Be₂C (Fm3̄m), -0.75% uniaxial strain along [111] by WC -> direction-averaged hole mass m_h (harmonic mean) 0.314 m_e
Li₂CoCl₄ (Cmmm), +1.5% uniaxial strain along [010], other dimensions held by r²SCANh -> largest local spin magnetic moment μ_spin 2.650 Bohr magnetons [experiment: Li2CoCl4 (Cmmm): ordered moment = 2.19 μB (for Co, in a crystal that orders only below 7 K, at 3.5 K, by neutron diffraction, on a powder)]
RbCSeF₃ (P2₁/c) by DFT-PBEsol -> B_0 9 GPa
Ir₃AgCu₄Al₈ (Cm), -1% biaxial strain in the (100) plane by DFT-PBE -> cell parameter a 17.39 Å, lattice parameter b 4.175 Å, unit-cell parameter c 7.206 Å, density 7.987 g/cm^3, average nearest-neighbor distance ⟨d_NN⟩ 2.501 Å, minimum distance from Al to its nearest neighbors 2.423 Å